1. MgScGaO4 (R3m), +1.6% biaxial strain in the (0001) plane: PBEsol out-of-plane strain normal to (0001) -1.548 %
2. Co4Cu3 (P3m1), strained +1.5% in shear between [1-100] and [11-20]: PBEsol electronic density of states near the Fermi level (within about 0.4 eV) 0.802 states/eV per atom, spin polarization ratio near the Fermi energy -49.16 %, largest atomic spin magnetic moment 1.642 μ_B, E_strained − E_unstrained 0.505 meV/atom, τ_shear 1.139 GPa
3. rock-salt HoAs, -3% (110) biaxial strain: PBEsol (remark: not the ground state; doubtful: the cells may be in different spin or electronic states, so their differences needn't come from the stated change) magnetic moment per atom 1.93 Bohr magnetons per atom
4. ScAlN2 (R-3m): PBE hole effective mass (harmonic mean over directions) 0.473 m₀
5. TaSbO5 (I4mm), external pressure of 8 GPa: r2SCAN theoretical min. direct gap 2.637 eV
6. LaF3 (Pnma), +1% uniaxial strain along [100]: PET-OMat-S (machine-learned potential) lowest ω_opt(Γ) (< 0 if imaginary) 73.33 cm⁻¹
7. In3PAs2 (P3m1): PET-OMat-S (machine-learned potential) (remark: without LO-TO splitting) top zone-centre optical mode 291 cm⁻¹
8. Co3NiSi4 (R3), +2% (11-20) biaxial strain: PET-OMAD-S (machine-learned potential) E_strained − E_unstrained 10.28 meV/atom, mean in-plane stress σ_∥ (positive = tensile) 7.518 GPa
9. CSi2O6 (C2): vdW-DF-C09 hole effective mass (harmonic mean over directions) 3.106 m₀, arithmetic mean of the Voigt and Reuss shear moduli 57.03 GPa, VRH Young's modulus 142.9 GPa
10. Nb3WMo3 (R3m): r2SCAN theoretical energy band gap 0.00 eV
11. YSc2InN4 (I4/mmm): PET-MAD-S 1.6 (machine-learned potential) volume 12.6 A^3/atom
12. InGa2AlO6 (R3), R3 order with 46% unlike pairs: PBE total energy minus that of the R3 configuration in which 100% of pairs are unlike 29.37 meV/atom
13. beta-NaS, external pressure of 2 GPa: GW (G0W0 from PBE) theoretical energy band gap 2.93 eV
14. GeBiSbS4, sheet, biaxially strained in plane by +0.5%: LDA E_strained − E_unstrained 0.423 meV/atom, mean in-plane 2D stress (positive = tensile) 0.728 N/m
15. RuCo2NiSi8 (P2/m): GFN1-xTB (tight binding) volume 14.6 A^3/atom
16. CsMnP (P4/nmm), spins alternating (001) planes: PBEsol magnetic moment per atom 0.00 Bohr magnetons per atom
17. CoCu (Pm-3m): SCAN (remark: doubtful: it includes the strain energy of another functional's geometry) formation energy 0.30 eV per atom
18. MnCu3 (Cmmm), -0.75% axial strain in the [010] direction: SevenNet-0 (machine-learned potential) (remark: not the ground state) E_strained − E_unstrained 0.040 meV/atom, uniaxial stress (tension positive) -0.123 GPa
19. NiCuAl3 (I4mm): PET-OMat-S (machine-learned potential) lowest ω_opt(Γ) (< 0 if imaginary) 87.48 cm⁻¹
20. PbSnO2, sheet, -1.5% uniaxial strain along the shortest lattice vector: r2SCAN (remark: doubtful) EA 3.11 eV
21. CoFePt3Ni3 (P-4m2): RPBE (remark: doubtful: it includes the strain energy of another functional's geometry) formation energy -0.13 eV per atom
22. Hg2ZnSe2Te (Immm): WC formation energy -0.24 eV per atom
23. α-NaFeO2-type LiInSe2, with the lattice vectors of LiGdSe2: PBEsol CBM effective mass 0.40 m₀
24. Ti2GaSeS2 (C2), +2.4% uniaxial strain along [010]: PET-OMAD-S (machine-learned potential) volume 16.3 A^3/atom
25. cubic Cs3Sb (Fm-3m), -1.2% axial strain in the [110] direction: PET-OMAD-S (machine-learned potential) E_strained − E_unstrained -1.060 meV/atom, uniaxial stress (tension positive) 0.176 GPa
26. Co5Pt2Cu (P3m1), (0001) biaxial strain, ε_∥ = +1.5%, ε_⊥ = 0: PET-OMat-S (machine-learned potential) E_strained − E_unstrained 8.122 meV/atom, mean in-plane stress σ_∥ (positive = tensile) 6.672 GPa
27. ZrMo2O8, sheet, +0.5% biaxial strain in its plane: HSE06@PBE EA 4.88 eV
28. ZrTiS2Se2 (Pm), -1.2% (100) biaxial strain: PBE+D3(BJ) electronic density of states near the Fermi level (within about 0.2 eV) 0.161 states/eV per atom, E_strained − E_unstrained 3.257 meV/atom, mean in-plane stress σ_∥ (positive = tensile) -1.760 GPa
29. YGa2N3 (P-3m1): PET-MAD-S 1.6 (machine-learned potential) lowest ω_opt(Γ) (< 0 if imaginary) -111.5 cm⁻¹
30. MoVSi2 (Cmmm), with the lattice vectors of TiVSi2: PBEsol Fermi-level density of states 0.828 states/eV per atom, Fermi-surface average of v_F 4.681 10⁵ m/s
31. thortveitite (Sc2Si2O7) (C2/m): r2SCAN volume 11.5 A^3/atom [experimental value: volume = 11.47 Å³/atom (diffraction)]
32. InGaSe2 (R3m), -1.6% (0001) biaxial strain: LDA volume 25.3 A^3/atom